Computed values

r2SCANh predicts that Zn3SSeTe (P3m1) (-1.5% isotropic strain within the (0001) plane) has a theoretical smallest valence-to-conduction band gap at the same k-point of 1.421 eV. PBE gives NbLaO4 (P-4m2) (6 GPa) a theoretical smallest valence-to-conduction band gap at the same k-point of 1.977 eV. Experiment gives NbLaO4 (monoclinic fergusonite, C2/c) at ambient pressure a band gap of 4.35 eV (powder, UV-vis diffuse reflectance).